Computed values

| crystal | space group | theory | mean atomic volume [Å^3/atom] | expt. |
|---|---|---|---|---|
| SrY2Mg9 | R-3m | r2SCAN | 27 | - |
| calcium dialuminate (CaAl4O7) | Pmn21 | r2SCAN | 13 | CaAl4O7 (C2/c): volume = 12.40 Å³/atom (diffraction) |
| Ba2PrRuO6 | Fm-3m | r2SCAN | 16 | - |
| RaPb3Cl8 | Pm-3m | r2SCAN+rVV10 | 30 | - |
| CeSeBr | P21/c | r2SCAN+rVV10 | 31 | - |
| Cu3Pt3Te8 | R-3m | r2SCAN+rVV10 | 24 | - |
| Ca2MgSn5 | Pbam | r2SCAN | 26 | - |
| EuNi9In2 | P4/mbm | r2SCAN | 14 | - |
| Sc3Cu4Sn4 | Immm | r2SCAN | 19 | - |
| Ti3ReRh2 | P4/mmm | r2SCAN | 15 | - |
| Sr2HfGeO6 | P4/mmm | r2SCAN | 13 | - |
| Ba2ThBe2As4 | C2/m | r2SCAN+rVV10 | 25 | - |